Computed values

## AlSb [Pa-3]
LDA results
average volume per atom: 25.7 A^3/atom
experiment: AlSb (F-43m): volume = 28.86 Å³/atom (diffraction)